Calculated properties

[BEEF-vdW] rock-salt yttrium monosulphide [Fm-3m]: bulk modulus = 93 GPa [experimental value: bulk modulus = 96.95 GPa (single crystal, from ultrasonic single-crystal elastic constants)]
[PET-OMAD, Reuss's bound at 300 K, on a structure that the potential relaxed and DFT didn't] tetragonal zircon bismuth vanadium tetraoxide [I41/amd]: bulk modulus = 108 GPa [experimental value: BiVO4 (C2/c): bulk modulus = 150 GPa]
[BEEF-vdW] zinc-blende ZnS [F-43m]: bulk modulus = 66 GPa [experimental value: bulk modulus = 78 GPa (cubic, polycrystal, 293 K, isotropic average from single-crystal data)]
[vdW-DF2] Ca4Al6WO16 [I-43m]: bulk modulus = 81 GPa [experimental value: Ca4Al6WO16 (sodalite type): bulk modulus = 59 GPa]